compound; space group; case; method; remark; result; experiment
cubic BaCaTi₂O₆; Fm3̄m; -; DFT (PBEsol); -; mean electron mass 0.55 m_e; -
hexagonal LuGaO₃; P6₃/mmc; -; HSE06@PBE; -; calculated band gap 4.12 eV; -
tetragonal Mg₂AgSn₂; I4₁/amd; -; SevenNet-0 (machine-learned potential); "doubtful: it relaxed to a cell whose proportions differ from the given one's by over 8%; without LO-TO splitting"; top optical phonon 205 cm-1; -
cubic antiperovskite Ca₃NAs; -; -; PBE+D3; without LO-TO splitting; top optical phonon 363 cm-1; -
tetragonal Ni₂Ag₃Al₃; P4mm; on the lattice of Ni2Cu3Al3; DFT (PBEsol); -; calculated band gap 0.00 eV; -
thortveitite-type indium germanate; -; -; PBE+D3; -; mean electron mass 0.22 m_e; -
cubic indium nitride; -; -; rSCAN; -; volume 15.5 Å³/atom; InN (P63mc): volume 15.39 Å³/atom (diffraction)
monoclinic SnSiGe; Cm; -; GFN1-xTB (tight binding); -; volume 25.8 Å³/atom; -
seifertite (silica); Pbcn; -; HSE06 hybrid DFT; -; calculated band gap 7.68 eV; SiO2 (phase not stated): band gap 9.0 eV (indirect)
Sn₂WCrS₈; -; nanosheet, +4.5% biaxial strain in its plane; DFT (PBEsol); doubtful: the average over energy may be far from the value at the Fermi level itself, and can even change the other way; density of states within about 0.2 eV of the Fermi level 0.408 states/eV per atom; -
trigonal Ga₃B₃N₄P₂; P3m1; -; vdW-DF-cx; -; density of states within about 0.4 eV of the Fermi level 0.231 states/eV per atom; -
trigonal MgCdZn₂O₄; P3m1; +1.5% biaxial strain in the (0001) plane, other dimensions held; PBE+D3(BJ); -; calculated smallest direct gap 0.530 eV; -
PdPt2; Immm; on the lattice of PdNi2; vdW-DF2; -; "density of states within about 0.2 eV of the Fermi level 1.507 states/eV per atom; mean Fermi velocity 3.838 10⁵ m/s"; -
Ta2O5; Pmmn; -; DFT (PBEsol); -; energy of formation -2.90 eV/atom; Ta2O5 (β): formation enthalpy -489 kcal/mol (powder, 298.15 K, combustion bomb calorimetry)
orthorhombic Al₃PAs₂; Imm2; at 1.5 GPa; DFT (PBE); -; "lattice constant a 3.978 Å; lattice constant b 11.93 Å; lattice constant c 5.618 Å; density 3.262 g/cm³; mean distance to the nearest neighbour 2.406 Å; shortest distance from P to its first shell of neighbours 2.376 Å"; -
tetragonal K₂ClBr; P4/mmm; at 4.5 GPa; B3LYP; -; calculated smallest direct gap 6.770 eV; -